Calculated properties

Ba2NiWO6 (space group Fm-3m) by B3LYP (remark: in its own antiferromagnetic order) → net spin moment 0.00 μ_B/atom
CuSiO3·H2O (space group R-3) by r²SCAN+D4 (remark: in its own antiferromagnetic order) → net spin moment 0.00 μ_B/atom
ilmenite NiTiO3 (space group R-3) by HSEsol (remark: in its own antiferromagnetic order) → net spin moment 0.00 μ_B/atom; vs expt.: saturation moment per atom 0.446 μB (in a saturating field, 1.5 K, pulsed-field magnetisation)
ThMn12-type Be12Ti by AM05 → net spin moment 0.00 μ_B/atom
half-Heusler BiPdGd by PBE0 (remark: in its own antiferromagnetic order) → net spin moment 0.00 μ_B/atom
Co3V (space group P63/mmc) by r²SCAN+D4 → net spin moment 0.47 μ_B/atom
L10 RhTi by DFT-PBEsol → net spin moment 0.00 μ_B/atom
CrCl3 (space group C2/m) by PBE+D3 (remark: D3 may have made this false) → net spin moment 0.75 μ_B/atom; vs expt.: CrCl3 (R-3): saturation moment per atom 0.72 μB (in a saturating field, magnetometry)